Calculated properties

When orthorhombic YF3 in Pnma is calculated with r2SCAN meta-GGA, the r2SCAN electronic dielectric constant is 2.57. In the lab, it shows an electronic permittivity of 2.289 (along a, 295 K, polarized infrared reflectance).
We ran r2SCAN meta-GGA on Co3Ti15N11 in P4/mmm, No. 123 and found that its compression modulus is 241 GPa.
We ran HSE06 hybrid DFT on AgZn2InS4 in I-4, No. 82 and found that its theoretical Eg is 2.10 eV. Experimentally, Ag0.5In0.5ZnS2 (alloy) has an optical gap of 1.95 eV (solid solution of ZnS and AgInS2).
When ordered CaHf1.5Ti1.5O7 in C2/c, No. 15 is calculated with r2SCAN meta-GGA, the volume per atom is 11.6 Å³/atom.
When ZrMnCo4Ga2 in R-3m, No. 166 is calculated with r2SCAN meta-GGA, the magnetic moment per atom is 0.66 Bohr magnetons per atom.
When Cs2HgSiTe4 in Fddd, No. 70 is calculated with r²SCAN+rVV10, the formation enthalpy is -0.69 eV per atom.
We ran rev-vdW-DF2 on ordered Sn0.5Ge0.5S in Pmn21, No. 31 and found that its formation enthalpy is -0.43 eV per atom.
We ran r2SCAN meta-GGA on Ti5O8 in C2/m, No. 12 and found that its volume per atom is 10.6 Å³/atom.
When a (100)-oriented ZrNb9 surface in P4/m, No. 83 is calculated with r2SCAN meta-GGA, the vacuum work function is 3.77 eV.
We ran r²SCAN+DMFT at 600 K with a fixed double counting on iron monostannide (FeSn) in P4/mmm, No. 123 (double counting: fixed, bands: r2scan, kelvin: 600) and found that its relative change in resistivity for a tenfold reduction in the assumed scattering rate is 56 %.
When Sr4Ta3VO12 in P4/mnc, No. 128 (wavelength: 555, thickness: 200) is calculated with r2SCAN meta-GGA, the smallest eigenvalue of the plasma frequency tensor is 2.06 eV, the second-largest principal plasma energy ħω_p as a fraction of the largest is 0.88, the spectral width of the transparent region above the lowest plasmon frequency is 0.21 eV, the optical reflectance for 555 nm light is 6 %, the −ε′/ε″ (555 nm) is 0.00 and the L* colour parameter is 35.
We ran r2SCAN meta-GGA on CuBe3GaO5 in P3m1 and found that its formation enthalpy is -2.33 eV per atom.